Calculated properties

Formula; Symmetry; System; Functional; Remark; Result; measured
Ti4TaC2N3; R3m, no. 160; -; GFN1-xTB (tight binding); -; atomic volume 9 Å3/atom; -
InGa5N6; Cm, no. 8; -0.5% (001) biaxial strain; PBEsol+D3(BJ); -; calculated minimum direct band gap 1.266 eV; -
InGa5P3As3; Pm, no. 6; +3% uniaxial strain parallel to [001]; GFN1-xTB (tight binding); -; "E(ε) − E(0) 5.554 meV/atom; σ (uniaxial, tension positive) 2.488 GPa"; -
W2TiVO8; Cm; -; PBEsol; doubtful: it relaxed to a cell whose proportions differ from the given one's by over 8%; enthalpy of formation -2.3 eV per atom; -
InGaAl2O6; Cm, no. 8; -3% (010) biaxial strain; PBEsol; -; "a-axis lattice constant 11.97 Å; lattice constant b 3.136 Å; unit cell dimension c 5.682 Å; crystallographic density Dx 5.343 g/cm3; average distance from each atom to its closest neighbor 1.830 Å; minimum first-shell coordination distance d_min of Ga 1.804 Å"; -
AuAg3In; R3m, no. 160; -; rSCAN; doubtful; density of states N(E) averaged over approximately EF ± 0.2 eV 0.316 states/eV per atom; -
dicesium trisulfide; Cmc2_1, no. 36; -; GLLB-SC; -; electron band mass 0.75 m_e; -
rutile-type vanadium(II) fluoride; -; -; PW91; -; lowest optical phonon frequency at Γ (imaginary shown as negative) 14.59 1/cm; -
Sc2In2AlGaN6; Pm; -1% biaxial strain in the (010) plane; PBE; -; "distance from scandium to the furthest atom in its first coordination sphere 2.335 Å; εzz (z normal to the (010) plane) 0.548 %"; -
antifluorite sodium sulfide; -; +1.6% equibiaxial strain in (001), other strain components zero; HSE06@PBE; -; calculated bandgap energy 3.3 eV; -
Pt2BeGe; Fm-3m, no. 225; -; SevenNet-0 (machine-learned potential); -; atomic volume 14 Å3/atom; -
Sr2FeVO6; P4/mmm, no. 123; -; PBEsol; -; magnetic moment 0.3 Bohr magnetons per atom; -
TiRuSi; Pnma, no. 62; [001], [010] shear strain component = +1.5%; PBE; -; "density of states N(E) averaged over approximately EF ± 0.4 eV 0.608 states/eV per atom; E(ε) − E(0) 1.054 meV/atom; tangential stress 1.529 GPa"; -
InBiS2; P-6m2, no. 187; 1.5 GPa; r2SCAN+SOC; -; atomic volume 27 Å3/atom; -
Pt2Ni3Ge2Si3; P3m1, no. 156; 12 GPa; WC; -; density of states N(E) averaged over approximately EF ± 0.2 eV 0.420 states/eV per atom; -
Si2CGe; R3m, no. 160; +0.8% (0001) biaxial strain; PBE; -; "a-axis lattice constant 3.476 Å; unit cell dimension c 17.81 Å; crystallographic density Dx 3.764 g/cm3; average distance from each atom to its closest neighbor 2.048 Å; minimum first-shell coordination distance d_min of Si 1.914 Å; distance from silicon to the furthest atom in its first coordination sphere 2.078 Å"; -
Ta2Nb2Si3Ge; Pm, no. 6; -0.75% (001) biaxial strain; PBEsol; -; "a-axis lattice constant 4.882 Å; lattice constant b 3.204 Å; unit cell dimension c 8.071 Å; crystallographic density Dx 9.268 g/cm3; average distance from each atom to its closest neighbor 2.652 Å; minimum first-shell coordination distance d_min of Ta 2.641 Å"; -
PtNi3Al4; P4/mmm, no. 123; -; PET-OMat-S (machine-learned potential); -; enthalpy of formation -0.7 eV per atom; -
dicalcium cuprate; Immm, no. 71; -; PBEsol; -; "crystallographic density Dx 4.346 g/cm3; average distance from each atom to its closest neighbor 2.035 Å; a-axis lattice constant 3.228 Å; lattice constant b 3.780 Å; unit cell dimension c 12.01 Å; avg. NN distance at the Ca site (7 neighbors) 2.438 Å"; density = 4.21 g/cm³ (single crystal, X-ray density), a = 3.259, b = 3.779, c = 12.239 Å (diffraction, on the paper's own axes)
Cs3Bi7Se12; Cm, no. 8; +2% uniaxial strain parallel to [100]; PBEsol; -; "a-axis lattice constant 27.75 Å; lattice constant b 4.184 Å; unit cell dimension c 13.05 Å; crystallographic density Dx 6.464 g/cm3; average distance from each atom to its closest neighbor 2.951 Å; minimum first-shell coordination distance d_min of Se 2.787 Å"; Cs3Bi7Se12 (Cm): a = 27.733, b = 4.177, c = 13.286 Å (293 K, X-ray diffraction, on the paper's own axes)
Ta3VSe10; Cm, no. 8; -; PBEsol; -; density of states N(E) averaged over approximately EF ± 0.4 eV 0.517 states/eV per atom; -
Zn4HgS5; I-4m2, no. 119; -; PBE; -; atomic volume 21 Å3/atom; -
PbSnSSe; R3m, no. 160; -; PBEsol; -; "crystallographic density Dx 6.995 g/cm3; average distance from each atom to its closest neighbor 2.915 Å; a-axis lattice constant 8.367 Å; unit cell dimension c 20.53 Å"; -
WVAs2Cl2; P-6m2, no. 187; 6 GPa; LDA; -; density of states N(E) averaged over approximately EF ± 0.2 eV 0.591 states/eV per atom; -
Ni6MoSi6; P6/mmm, no. 191; -; r2SCAN; without LO-TO splitting; highest Γ-point phonon frequency 477 1/cm; -
cubic barium stannate; -; -; PBEsol; -; "crystallographic density Dx 7.141 g/cm3; average distance from each atom to its closest neighbor 2.239 Å; a-axis lattice constant 4.135 Å; avg. NN distance at the Ba site (12 neighbors) 2.924 Å"; density = 7.24 g/cm³ (cubic, 298 K), a = 4.118 Å (powder X-ray diffraction)
Cd3Al; P4/mmm, no. 123; in the Ga3Al lattice; PBE; -; density of states N(E) averaged over approximately EF ± 0.2 eV 0.364 states/eV per atom; -
BaPbSn2O6; P4/mmm; +1% uniaxial strain along [100]; SevenNet-l3i5 (machine-learned potential); -; atomic volume 14 Å3/atom; -
TiSiC2; P6_3mc, no. 186; -; PET-MAD-S 1.6 (machine-learned potential); -; lowest optical phonon frequency at Γ (imaginary shown as negative) 127.1 1/cm; -
yttrium oxyselenide; I4/mmm, no. 139; 1.5 GPa; PBE; -; calculated minimum direct band gap 2.554 eV; -
Al2PAs; P3m1, no. 156; +1% uniaxial strain parallel to [0001]; LDA; -; atomic volume 21 Å3/atom; -
Ag6BSi2; P-62m, no. 189; -; SevenNet-0 (machine-learned potential); -; enthalpy of formation 0.4 eV per atom; -